Computed values

Calculations on gold (Fm-3m) with GGA-PBEsol yield a volume of 17 Å³/atom. In experiments on it, the volume is 16.88 Å³/atom (293 K, diffraction). Calculations on GeCoSi (F-43m) with GGA-PBEsol yield a volume of 13 Å³/atom. With MACE-MPA-0 (machine-learned potential), we obtain for AlTi (P63/mmc) an elastic constant C44 of 85.54 GPa, a Poisson's ratio (Hill average) of 0.309, a longitudinal speed of sound in a polycrystal of 7.018 km/s, a transverse speed of sound in a polycrystal of 3.691 km/s and an elastic Debye temperature of 483.1 K. Experiment gives AlTi (γ, P4/mmm) a Poisson's ratio of 0.238. With GGA-PBE, we obtain for TiAgAl (I4mm) a volume of 17 Å³/atom. Calculations on CoPtAgAl3 (P4mm) with PET-OMat-S (machine-learned potential) yield a bulk modulus of 133 GPa. With GGA-PBEsol, we obtain for B2 nickel monoaluminide (Pm-3m) a highest zone-centre vibration of the computed cell of 360.4 cm⁻¹, a Poisson's ratio (Hill average) of 0.299, a longitudinal speed of sound in a polycrystal of 6.808 km/s, a transverse speed of sound in a polycrystal of 3.648 km/s and an elastic Debye temperature of 533.8 K. Measurements on NiAl (Pm-3m) find a Poisson's ratio of 0.307. With PET-MAD-S 1.6+D3(BJ) (machine-learned potential), we obtain for wurtzite indium nitride (P63mc) (+1.5% biaxial strain in the (0001) plane) an energy relative to the unstrained cell of 5.418 meV/atom and a mean in-plane stress, positive in tension of 3.678 GPa. With GLLB-SC, we obtain for zinc-blende gallium phosphide (F-43m) (-3% biaxial strain in the (111) plane) a calculated smallest direct gap of 2.944 eV. In the lab, unstrained GaP (F-43m) shows a smallest direct gap of 2.9 eV (extrapolated to 0 K, photoconductivity). Calculations on ScInN2 (P4/mmm) with GGA-PBEsol yield a volume of 12 Å³/atom. Calculations on tetragonal magnesium fluoride (+1% uniaxial strain along [001]) with PBE+D3(BJ) yield a hole mass (harmonic mean over directions) of 3.024 m_e, an energy relative to the unstrained cell of 0.425 meV/atom and a uniaxial stress, positive in tension of 1.601 GPa. With GGA-PBEsol, we obtain for rock-salt zirconium nitride (-3% biaxial strain in the (001) plane, other dimensions held) a mean distance to the nearest neighbour of 2.208 Å, a shortest distance from Zr to its first shell of neighbours of 2.208 Å and a longest distance from Zr to its first shell of neighbours of 2.276 Å. Calculations on zinc-blende CdSe (F-43m) with HSE yield a calculated band gap of 1.6 eV. As measured, CdSe (F-43m) has a band gap of 1.7 eV (zincblende, 300 K). Calculations on CsYTe2 (R-3m) with LDA (remark: without LO-TO splitting) yield a top optical phonon of 180 cm-1. Calculations on ScAlP2 (P-4m2) with GGA-PBEsol (remark: doubtful) yield a mean electronic relative permittivity of 9.062 and a long-wavelength refractive index (mean over directions) of 3.010. Calculations on Zr4C3N (Pm-3m) with GGA-PBE yield a density of states within about 0.4 eV of the Fermi level of 0.198 states/eV per atom. Calculations on Na5Li3Te4 (P-43m) with PET-OMAD-S (machine-learned potential) yield a bulk modulus of 21 GPa. Calculations on hexagonal close-packed ruthenium (at 3 GPa) with EAM (force field) (remark: without LO-TO splitting) yield a top optical phonon of 314 cm-1. Calculations on TaNbC2 (P4/mmm) with r²SCAN yield an elastic Debye temperature of 684.1 K. With HSE06@PBE, we obtain for zinc-blende aluminum arsenide (-1% uniaxial strain along [111]) a calculated smallest direct gap of 2.780 eV. When unstrained AlAs (F-43m) is measured, the smallest direct gap is 3.1 eV (300 K, at Gamma). Calculations on AlB2-type zirconium diboride (-2.4% biaxial strain in the (11-20) plane) with PET-OMat-S (machine-learned potential) yield a volume of 10 Å³/atom. In experiments on unstrained ZrB2 (P6/mmm), the volume is 10.18 Å³/atom (diffraction). With PW91, we obtain for B3 beryllium telluride a hole mass (harmonic mean over directions) of 0.287 m_e. Calculations on body-centered tetragonal indium (+1.5% biaxial strain in the (110) plane) with PET-OMAD-S (machine-learned potential) (remark: doubtful) yield an energy relative to the unstrained cell of 0.217 meV/atom and a mean in-plane stress, positive in tension of 0.100 GPa. With GGA-PBEsol, we obtain for PbZnS2 (P-4m2) an energy of formation of -0.5 eV/atom. Calculations on GaAl2PAs2 (Cm) with PET-OMAD-S (machine-learned potential) yield an energy of formation of -0.4 eV/atom. Calculations on Ca2ZnN2 (I4/mmm) (+0.8% biaxial strain in the (001) plane) with GGA-PBE yield a volume of 17 Å³/atom. Measurements on unstrained Ca2ZnN2 (I4/mmm) find a volume of 16.26 Å³/atom (diffraction). With PBE+D3(BJ), we obtain for B2NAs (P-4m2) a calculated band gap of 0.0 eV. With GGA-PBEsol, we obtain for LaAgSb2 (P4/nmm) (remark: doubtful: the k-mesh, or the interpolation on it, may be too coarse) a density of states within about 0.2 eV of the Fermi level of 0.265 states/eV per atom. With GGA-PBEsol, we obtain for layered LiRhO2 (R-3m) a volume of 9 Å³/atom. Calculations on BAlN2 (P-4m2) with GGA-PBEsol yield a long-wavelength refractive index (mean over directions) of 2.204 and a birefringence (extraordinary less ordinary index) of 0.004. With r²SCAN, we obtain for LaCo2B2 (I4/mmm) (+3% uniaxial strain along [001]) a resistivity times mean free path, ρλ (along c) of 12.31 10⁻¹⁶ Ω m², an energy relative to the unstrained cell of 5.830 meV/atom and a uniaxial stress, positive in tension of 4.695 GPa. Calculations on zinc-blende indium phosphide (F-43m) with GGA-PBEsol yield a mean electron mass of 0.04 m_e. When it is measured, the electron mass is 0.077 m_e (at Γ). Calculations on antifluorite lithium telluride with PBE0@PBE yield a calculated band gap of 3.8 eV.